First-principles data

Within PBEsol, the (11-20) surface of RhCo [R-3m] (5.2 Å film) is found to have a mean nearest-neighbor separation of 2.447 Å, a slab thickness between the outermost nuclei of 3.831 Å and a minimum distance between any two atoms of 2.413 Å. As measured, MgCl2 (R-3m) has a band gap of 9.2 eV. alpha-MgCl2 [R-3m] was studied in r2SCAN, where its theoretical direct band gap equals 6.405 eV. Within r2SCAN, Sn_{Al} in Al2AgCo [P4/mmm] (1/16 substitution) is found to have an a of 2.888 Å, a lattice parameter c of 6.745 Å, a doped-site bond distance d_avg, averaged over the 4 nearest neighbours of 2.581 Å and a lattice volume change on a per-atom basis of 2.021 %. Within PBE, Sc5InN6 [C2/m] is found to have a cell volume per atom of 11.8 Å^3/atom. In experiments on bulk CdSe (hexagonal, P63mc), the band gap is 1.74 eV. Within PBE+D3(BJ), a wurtzite cadmium(II) selenide(11-20) slab [P6_3mc] (4.3 Å slab) is found to have a theoretical direct band gap of 2.343 eV. Neutral O_{i} in molybdenum mononitride (MoN) [P6_3/mmc] (supercell of 32 atoms) was studied in PBE+U, where its near-Fermi-level density of states (DOS, window half-width ≈ 0.4 eV) equals 0.320 states/eV per atom. Within r2SCAN, an Al5P3N2(11-20) slab [R3m] (7.2 Å slab) is found to have an E_vac − E_CBM of 3.76 eV. Within PBE, neutral Sn_{Mg} in antifluorite dimagnesium stannide (supercell of 24 atoms) is found to have a near-Fermi-level density of states (DOS, window half-width ≈ 0.4 eV) of 0.162 states/eV per atom. Within PBEsol, an AlZr2N(10-10) slab [P6_3/mmc] (11.2 Å slab) is found to have a near-Fermi-level density of states (DOS, window half-width ≈ 0.2 eV) of 0.654 states/eV per atom. a beta-dilithium sulfate(001) slab [P2_1/c] (7.9 Å slab) was studied in r2SCAN, where its ionization energy equals 7.28 eV. Within PBEsol, a wurtzite magnesium telluride(10-10) slab [P6_3mc] (16.0 Å slab) (remark: doubtful: it includes the strain energy of another functional's geometry) is found to have a surface formation energy of 0.37 J/m2. Measurements on CeO2 (Fm-3m) find an ionisation energy of 8.1 eV (film, (100) face, photoelectron spectroscopy). The (100) surface plane of ceric oxide (CeO2) [I4_1/amd] (8.5 Å slab) was studied in revPBE+D3(BJ), where its ionization energy equals 5.06 eV. a PdAg3(111) slab [Pm-3m] (7.1 Å slab) was studied in PBE (remark: doubtful), where its near-Fermi-level density of states (DOS, window half-width ≈ 0.2 eV) equals 0.185 states/eV per atom. Sn3TiS4Te3Se [Cm] was studied in LDA, where its E_form equals -0.49 eV/atom. Co_{Si} (next to 1 Ge and 3 Si) in ordered Si0.5Ge0.5 [P-1] (1/16 substitution) was studied in PBEsol, where its theoretical energy separation between the highest filled and lowest empty states equals 0.000 eV. Within LDA, a sheet of diantimony tritelluride (Sb2Te3) [R-3m] (N = 2 layers) is found to have an E_vac − E_CBM of 4.57 eV. Within PBEsol, a Ti2ZrN3(010) slab [Immm] (4.4 Å slab) (remark: doubtful: it includes the strain energy of another functional's geometry) is found to have a surface formation energy of 1.69 J/m2. Within r2SCAN, TaTiC2 [R-3m] is found to have an E_form of -0.95 eV/atom. Experiment gives Si3N4 (amorphous) an electron affinity of 2.1 eV. a beta-trisilicon tetranitride(0001) slab (4.4 Å slab) was studied in RPBE, where its E_vac − E_CBM equals 4.46 eV. Hf2MoWO10 [Cm] was studied in PBE, where its cell volume per atom equals 14.0 Å^3/atom. Experiment gives TaC (Fm-3m) a work function of 3.8 eV. Within LDA, the (110) surface plane of tantalum(IV) carbide (TaC) [F-43m] (10.1 Å slab) is found to have a work function of 4.33 eV. Within HSE06@PBE, a monoclinic zirconium(IV) oxide(010) slab [P2_1/c] (7.8 Å slab) is found to have an ionization energy of 4.82 eV. Within HSE06@PBE, a wurtzite boron nitride(11-20) slab (11.5 Å slab) is found to have an ionization energy of 7.58 eV. a β-gallium sesquioxide(001) slab (22.3 Å slab) was studied in MACE-MPA-0 (machine-learned potential), where its surface formation energy equals 0.93 J/m2.